Calculated properties

r²SCAN gives Sc substituting for Nb in rock-salt NbC in Fm-3m (1 in 16) (remark: doubtful) a ΔE_sub of -0.70 eV.

r²SCAN predicts that the (110) facet of La2YNi in P4mm, No. 99 (9.8 Å thin film) has a surface energy γ of 0.76 J m-2.

r²SCAN predicts that N substituting for O (site 2 of 2) in Ba3Fe2O5Te in P4/mmm (1 in 15) (remark: not the ground state) has a lattice constant c of 12.20 Å, an average of the 2 shortest interatomic distances from the doping site of 1.913 Å and a volumetric strain based on volume per atom of 0.463 %.

r²SCAN gives the (110) facet of Hf5NbRh4 in P4/mmm, No. 123 (4.7 Å thin film) an average nearest-neighbor distance ⟨dNN⟩ of 2.637 Å, a distance between the top and bottom atomic planes of the slab of 2.454 Å and a smallest interatomic separation of 2.622 Å.

HSE predicts that the V_{Mo}^0 defect in YZrMo4 in F-43m, No. 216 (24-atom cell, μi = μi(pure element)) (remark: doubtful: it includes the strain energy of another functional's geometry) has an E_form of 3.41 eV.

r²SCAN gives ordered Hf0.5Ti0.5N in I41/amd, No. 141 a DOS within ~0.2 eV of EF of 0.373 states/eV per atom.

HSE predicts that TiCoPtGa in I-4m2, No. 119 has a DOS within ~0.2 eV of EF of 0.094 states/eV per atom.

optB88-vdW gives the (110) facet of Ti2MoAu in Fm-3m, No. 225 (8.9 Å thin film) (remark: doubtful: it includes the strain energy of another functional's geometry) a surface energy γ of 2.11 J m-2.

r2SCAN+D3(BJ)-ATM predicts that Pd2CuSn in P4/mmm, No. 123 has a DOS within ~0.4 eV of EF of 0.387 states/eV per atom.

HSE gives the (110) facet of Hf2ZrCo3 in P4/mmm, No. 123 (6.6 Å thin film) a computed bandgap energy of 0.00 eV.

r2SCAN+SOC predicts that Nb3N in Pnma has a formation energy from the elements of -0.72 eV per atom.

HSE predicts that the (100) facet of TiGeO4 in I-4m2, No. 119 (3.7 Å thin film) has a computed bandgap energy of 5.18 eV.

LDA+SOC predicts that RhPt4Pd7 in P-3m1, No. 164 has a DOS within ~0.4 eV of EF of 1.615 states/eV per atom.

r2SCAN+rVV10 predicts that the Pb_{Ge} defect in Ca3GeN in Pm-3m, No. 221 (1/8 substitution) has a DOS within ~0.4 eV of EF of 0.622 states/eV per atom.

BLYP predicts that Ti4Nb2Mo in P-1, No. 2 has a DOS within ~0.2 eV of EF of 1.367 states/eV per atom.

r²SCAN predicts that Si5C3 in P3m1 has a formation energy from the elements of 0.09 eV per atom.

r²SCAN gives the Se_{Hg}^0 defect (site 5 of 6) in Hg6ZnSe3Te4 in Cm, No. 8 (42 atoms/cell) a mean outward relaxation of the nearest neighbours around the defect of 0.053 Å and a largest displacement magnitude among host-lattice atoms of 1.119 Å.

HSE predicts that the Sn_{Al} defect in LaAg6Al2 in P4/mmm, No. 123 (1/8 substitution) has a DOS within ~0.4 eV of EF of 0.350 states/eV per atom.

r²SCAN gives Ni4Au in C2/m a bulk modulus of 193 GPa.

r²SCAN predicts that the In_{Pd}^0 defect (next to 3 Hf, 3 In, 4 Pd and 1 Zr) in ordered Hf0.5Zr0.5Pd2In in P-6m2, No. 187 (32-atom cell, μi = μi(pure element)) has an E_form of 0.94 eV.

GGA-PBEsol predicts that the v_{O}^0 defect (site 3 of 4) in ScAgV2O7 in C2, No. 5 (33-atom cell, μi = μi(pure element)) has an E_form of 4.37 eV.

HSE gives the Mg_{Al} defect (site 1 of 2) in ordered Ga0.4Al0.6N in I4/mmm, No. 139 (1/15 substitution) a computed max. energy gap near EF of 3.337 eV and a computed ε(lowest unoccupied) − ε(highest occupied) of 0.000 eV. Experiment gives Ga0.4Al0.6N (alloy, wurtzite, P63mc) a band gap of 4.72 eV (film, 295 K, optical transmission).

MACE-MPA-0 (machine-learned potential) gives the Ni_{Si}^0 defect in orthorhombic TiNiSi (24-atom cell, μi = μi(pure element)) an E_form of 2.04 eV.

r²SCAN gives Ru substituting for Co in LaCo in P63/mmc (1 in 16) (remark: doubtful: it includes the strain energy of another functional's geometry) a ΔE_sub of -0.48 eV.